Simulation summary

orthorhombic Na$_{2}$CdS$_{2}$ (No. 62) by r2SCAN+rVV10 → volume per atom 23.4 A^3/atom
cubic Rb$_{2}$LiMoF$_{6}$ (No. 225) by r2SCAN+U → calculated minimum direct energy gap 5.02 eV
ReF3 (Pm-3m) by r2SCAN+rVV10 → volume per atom 16.4 A^3/atom
CeCu2Al7 (Cmmm) by DFT-PBE → formation energy -0.22 eV/atom
hexagonal YHf$_{2}$TiN$_{4}$ (No. 194) by DFT-r2SCAN → formation energy -1.88 eV/atom
cubic YB$_{12}$ (No. 225) by PBEsol, at 300 K with vibrations → V(300 K) from PBEsol including phonons 8.08 A^3/atom [measured: volume = 8.11 Å³/atom (diffraction)]
tetragonal LaAgBiSb (No. 129) by DFT-r2SCAN → formation energy -0.80 eV/atom
monoclinic ZnWO$_{4}$ (No. 13) by r2SCAN+rVV10 → mass density 8.00 g/cm3, formation energy with respect to competing phases -74 meV per atom, cohesive energy E$_{c}$ 5.76 eV/atom [measured: density = 7.872 g/cm³ (sanmartinite (wolframite type), 298 K, X-ray density, X-ray diffraction)]
trigonal Ba$_{2}$NI (No. 164) by r2SCAN+rVV10 → volume per atom 30.6 A^3/atom
orthorhombic SrYFeO$_{4}$ (No. 51) by r2SCAN linear response, Monte Carlo → Néel temperature from linear-response theory 568 K
orthorhombic Rb$_{2}$CuF$_{4}$ (No. 64) by DFT-PBE → volume per atom 18.4 A^3/atom
Li2SrTiO4 (Ama2) by DFT-r2SCAN → formation energy -2.88 eV/atom
simple cubic Sb by DFT-PBE → volume per atom 30.1 A^3/atom [measured: volume = 31.55 Å³/atom (diffraction)]
hexagonal NaLiOs$_{2}$O$_{6}$ (No. 190) by DFT-r2SCAN → magnetic moment per atom 0.00 μB/atom
tetragonal TlNiCoSe$_{2}$ (No. 119) by DFT-r2SCAN → magnetic moment per atom 0.00 μB/atom
monoclinic MgMn$_{2}$N$_{2}$ (No. 12) by r2SCAN+rVV10 → formation energy -0.76 eV/atom